- Ca(OH)Br (P63mc): r2SCAN+rVV10 V/N 17.0 Å3/atom
- GdScWO6 (P321): r2SCAN+U V/N 12.8 Å3/atom
- MgPdSi2S6 (C2/m): optB86b-vdW V/N 21.3 Å3/atom
- NaAuSeS (Cm): hybrid DFT (HSE06) V/N 24.9 Å3/atom
- K2Cu2Zr3Se8 (C2/m): DFT (PBE) V/N 26.2 Å3/atom
- BaCuF4 (R-3): DFT (PBE) V/N 17.7 Å3/atom [lab value: BaCuF4 (Cmc21): volume = 14.46 Å³/atom (diffraction)]
- U5IrBi3 (P63/mcm): DFT (PBE) V/N 26.4 Å3/atom
- (C3NSCl3)2(Cl2) (P-1): r2SCAN+D4 V/N 21.1 Å3/atom
- MnPCl8 (I-4): DFT (PBE) V/N 40.6 Å3/atom
- Pr2Fe3Co6Si9 (I4/mmm): DFT (PBEsol) V/N 12.7 Å3/atom
- BaCaCl4 (P21/c): r2SCAN+rVV10 V/N 26.1 Å3/atom
- Li6Cd3As4 (Pmm2): DFT (r2SCAN) V/N 18.8 Å3/atom